How well do first-principles methods describe Pb4La2O7 (P-1)?

Volume: calculated: HSE06 21.07 Å³/atom; r2SCAN+rVV10 19.42 Å³/atom | measured: 19.57 Å³/atom (293 K, diffraction)